DFT results

PBE run on perovskite potassium nickel trifluoride, uniaxial strain ε = -2.4% along [110] finished: largest local magnetic moment (spin contribution) = 1.534 μ_B, uniaxial tensile stress (negative in compression) = -2.436 GPa; vs measured: unstrained KNiF3 (perovskite, Pm-3m): ordered moment = 1.9 μB (for Ni, neutron diffraction)
LDA run on WTiS3Te (P3m1) finished: average DOS within approximately ±0.2 eV of the Fermi level = 0.343 states/eV per atom, largest local magnetic moment (spin contribution) = 0.001 μ_B
HSE06 run on cubic aluminum nitride (Fm-3m) finished: computed minimum direct energy gap = 7.311 eV; vs measured: AlN (F-43m): smallest direct gap = 5.93 eV (film, spectroscopic ellipsometry)
rev-vdW-DF2 run on rhombohedral Sb2Te2S (R3m) finished: computed minimum direct energy gap = 0.207 eV